Benchmark for δ-NaAsSe2

Volume. Measurements give 26.13 Å³/atom (diffraction). Calculations give 27.55 Å³/atom with DFT-HSE06, 30.77 Å³/atom with BLYP, 25.5 Å³/atom with OFR2, 26.74 Å³/atom with DFT-r2SCAN, 25.92 Å³/atom with optB86b-vdW, 23.82 Å³/atom with DFT (LDA), 27.22 Å³/atom with AM05, 25.79 Å³/atom with r²SCAN+rVV10, 23.57 Å³/atom with HSE06+D3, 25.55 Å³/atom with DFT-PBEsol, 29.46 Å³/atom with B3LYP, 25.63 Å³/atom with r²SCAN+D3, 27.47 Å³/atom with PBE0 and 27.98 Å³/atom with DFT-PBE.